DFT (PBE) run on CrB-type NiB finished: ΔE_f = -0.24 eV/atom; vs experimental value: formation enthalpy -46 kJ/mol (quoted from thermochemical reference data)
PBE+D3 run on Li2In2GeS6 [Cc] finished: ΔE_f = -0.81 eV/atom
revTPSS run on Ru2MnGe [Fm-3m] finished: ΔE_f = -0.35 eV/atom
AM05 run on B19 TiPd finished: ΔE_f = -0.56 eV/atom
HSE06 hybrid DFT run on NbBr5 [No. 2] finished: ΔE_f = -0.99 eV/atom; vs experimental value: NbBr5 (monoclinic): formation enthalpy -556 kJ/mol (298 K)
HSEsol run on Na2Ti2As2O [I4/mmm] finished: ΔE_f = -1.41 eV/atom
PBE0 run on CeB6 [No. 221] finished: ΔE_f = -0.59 eV/atom; vs experimental value: formation enthalpy -351.46 kJ/mol (298 K)
MS2 run on SrCu2O2 [No. 141] finished: ΔE_f = -1.36 eV/atom
HSE06 hybrid DFT run on Pb2(VO)3(SeO3)5 [No. 62] finished: ΔE_f = -1.44 eV/atom
HSEsol run on ε-Cu3Sn [Cmcm] finished: ΔE_f = -0.07 eV/atom; vs experimental value: Cu3Sn (ε): formation enthalpy -31 kJ/mol (298 K)
r2SCAN+D4 run on B11 TiAu finished: ΔE_f = -0.47 eV/atom
HSE06 hybrid DFT run on LiV3O8 [No. 11] finished: ΔE_f = -2.36 eV/atom
RPA run on monoclinic Li2CO3, structure relaxed at the r²SCAN level finished: ΔE_f = -2.05 eV/atom; vs experimental value: formation enthalpy -1200 kJ/mol (thermochemical compilation)
revTPSS run on hexagonal FeGe [No. 191] finished: ΔE_f = -0.18 eV/atom
vdW-DF3-opt2 run on rock-salt KBr [Fm-3m] finished: ΔE_f = -1.80 eV/atom; vs experimental value: formation enthalpy -392.1 kJ/mol (298 K, thermochemical tables)
BEEF-vdW run on Tl3VS4 [No. 217] finished: ΔE_f = -0.67 eV/atom
optB88-vdW run on rocksalt SnTe [No. 225] finished: ΔE_f = -0.31 eV/atom; vs experimental value: formation enthalpy -61.1 kJ/mol, or -0.317 eV/atom (cubic)
rev-vdW-DF2 run on skutterudite CoAs3 finished: ΔE_f = -0.30 eV/atom
revPBE run on BaSi2O5 [Pnma] finished: ΔE_f = -2.78 eV/atom; vs experimental value: formation enthalpy -609 kcal/mol (298 K)
rVV10 run on Ba4Au3Ge20 [No. 223] finished: ΔE_f = -0.33 eV/atom
rev-vdW-DF2 run on Magnéli phase V5O9 [P-1] finished: ΔE_f = -2.52 eV/atom; vs experimental value: formation enthalpy -3380.4 kJ/mol (298 K)
vdW-DF2 run on celestine (SrSO4) finished: ΔE_f = -2.29 eV/atom; vs experimental value: formation enthalpy -345.3 kcal/mol, or -2.496 eV/atom (celestite, 298 K)
revTPSS run on olivine-type Cd2GeO4 [No. 62] finished: ΔE_f = -1.37 eV/atom
r2SCAN+rVV10 run on Cd4P2I3 [No. 61] finished: ΔE_f = -0.44 eV/atom
B3LYP run on USi2 [I41/amd] finished: ΔE_f = -0.45 eV/atom; vs experimental value: formation enthalpy -131 kJ/mol (direct-reaction calorimetry)
BLYP run on Tl2SnS3 [No. 12] finished: ΔE_f = -0.43 eV/atom
vdW-DF2 run on cubic Na2WO4 finished: ΔE_f = -2.52 eV/atom; vs experimental value: formation enthalpy -2.293 eV/atom (298 K)
BLYP run on triclinic ZnMoO4 finished: ΔE_f = -1.98 eV/atom; vs experimental value: formation enthalpy -1139.7 kJ/mol
BEEF-vdW run on LaB4 [No. 127] finished: ΔE_f = -0.57 eV/atom
rev-vdW-DF2 run on Zn2In2S5 [No. 160] finished: ΔE_f = -0.65 eV/atom
BEEF-vdW, with its ensemble's spread run on β-NiAl finished: ΔE_f = -0.66 eV/atom; vs experimental value: formation enthalpy -117.6 kJ/mol, or -0.60927 eV/atom (298 K)
BEEF-vdW, with its ensemble's spread run on C15 ScIr2 finished: ΔE_f = -0.72 eV/atom; vs experimental value: formation enthalpy -198.9 kJ/mol, or -0.6872 eV/atom (powder, direct synthesis calorimetry)